Simulation summary

LDA predicts that tetragonal Pd2CaAs2 (I4/mmm) has a ΔE_f of -0.78 eV atom⁻¹.

PBEsol predicts that cadmium thiogallate (CdGa2S4) has a mean atomic volume of 22.1 Å³ per atom. When it is measured, the volume is 22.37 Å³/atom (diffraction).

HSE06@PBE predicts that NaMgAs (P4/nmm) (+2% biaxial strain in the (001) plane, other dimensions held) has a calculated electronic band gap of 1.60 eV.

r2SCAN+rVV10 predicts that 2H graphite (carbon) has a mean atomic volume of 8.7 Å³ per atom. In the lab, it shows a volume of 8.82 Å³/atom (diffraction).